First-principles data

DD-r2SCANH run on W₂Ca₆N₆O in R3̄, under 6 GPa finished: computed smallest valence-to-conduction band gap at the same k-point = 2.741 eV, median optical transition energy = 6.774 eV
HSEsol run on SbN₃ in R3 finished: computed band gap = 1.19 eV
HSE06 hybrid DFT run on Cs2LiNF6 in Fm-3m finished: atomic volume = 15.3 Å³ per atom
HLE17 run on SiCN₂ in Pmn2₁ finished: computed band gap = 2.39 eV
MS-B86bl run on Ta₂AsP in Imm2, Imm2 site ordering, fraction of unlike pairs = 17% finished: density of states within about 0.4 eV of the Fermi energy = 0.194 states/eV per atom
PET-MAD-S 1.6+D3(BJ) (machine-learned potential) run on Na₂HI in P4/mmm finished: Hill shear modulus = 12.15 GPa, Hill-averaged Young's modulus = 30.44 GPa, C11 = 40.79 GPa, C12 = 15.21 GPa, C13 = 6.27 GPa, C33 = 47.68 GPa
DFT (PBEsol) run on layered LiCrO2 in R-3m, +0.8% uniaxial strain along [0001] (remark: not the ground state) finished: atomic volume = 8.7 Å³ per atom [experiment: unstrained LiCrO2 (R-3m): volume 8.76 Å³/atom (diffraction)]
HSE06 hybrid DFT run on Sc₄N₂Te₃ in Pnma, uniaxially strained by -1.5% along [100] finished: atomic volume = 22.4 Å³ per atom
r2SCAN meta-GGA run on MgIn2Te4 in Ama2 finished: mass density = 5.006 g/cm^3, mean nearest-neighbor separation = 2.791 angstrom, unit-cell parameter a = 8.985 angstrom, lattice parameter b = 8.961 angstrom, unit cell dimension c = 12.60 angstrom, mean distance d_avg of the 4 nearest atoms from the In site = 2.828 angstrom [experiment: MgIn2Te4 (β-Cu2HgI4 type, I-42m): density 5.39 g/cm³]
r2SCAN meta-GGA run on Mo₃C₂ in Cmcm, in the unit cell of Fe₃C₂ finished: density of states within about 0.2 eV of the Fermi energy = 0.326 states/eV per atom, Hill shear modulus = 294.5 GPa, Hill-averaged Young's modulus = 796.6 GPa, Poisson's ratio νH in the Hill approximation = 0.353, vL (polycrystal) = 10.40 km s⁻¹, polycrystalline transverse sound velocity = 4.964 km s⁻¹
DFT (PBEsol) run on TlPbSbBr6 in P312 (remark: doubtful) finished: conduction-band effective mass = 0.52 m_0
r2SCAN meta-GGA run on In₂AlSb₃ in Imm2 finished: unit-cell parameter a = 5.977 angstrom, mass density = 6.425 g/cm^3, mean nearest-neighbor separation = 2.924 angstrom
HSE06+D3 run on carbon dioxide (CO₂) in P4₂/mnm, under 1.5 GPa finished: conduction-band effective mass = 0.71 m_0
MACE-MPA-0 (machine-learned potential) run on NiBaC₂O₆ in R3̄m (remark: not the ground state) finished: Hill shear modulus = 32.66 GPa, Hill-averaged Young's modulus = 85.63 GPa, C11 = 179.0 GPa, C12 = 68.84 GPa, C13 = 40.58 GPa, C33 = 83.17 GPa
DFT (PBEsol) run on IrRuLaAsP in C222₁ finished: formation energy from the elements = -0.91 eV/atom
WC run on TaC in P63/mmc, started as wurtzite finished: density of states within about 0.2 eV of the Fermi energy = 0.423 states/eV per atom, Fermi velocity averaged over the Fermi surface = 6.263 10⁵ m/s
PET-MAD-S 1.6 (machine-learned potential) run on ScInCS in P2/m finished: formation energy from the elements = -0.65 eV/atom
PBEsol+D3(BJ) run on InPd₂Pu₂ in P4/mbm (remark: not the ground state) finished: net spin moment = 2.15 Bohr magnetons per atom
DFT (PBEsol) run on AlAg₈ in I4/mmm, in the unit cell of Ag₈Pb finished: computed band gap = 0.00 eV
PET-OMat-S (machine-learned potential) run on K3MnCl5 in I4/mcm finished: atomic volume = 30.0 Å³ per atom
r2SCAN meta-GGA run on HfNb2NiSi4 in Pm finished: density of states within about 0.2 eV of the Fermi energy = 0.343 states/eV per atom
SevenNet-l3i5 (machine-learned potential) run on Zn₃FePt₄ in I4/mmm (remark: without LO-TO splitting) finished: top zone-centre optical mode = 234 cm^-1
SevenNet-l3i5 (machine-learned potential) run on Zn₄PdU in F4̄3m finished: atomic volume = 17.1 Å³ per atom
DFT-LDA run on huanzalaite (magnesium wolframate) finished: computed smallest valence-to-conduction band gap at the same k-point = 3.384 eV [experiment: band gap 4.06 eV (wolframite, direct, optical absorption)]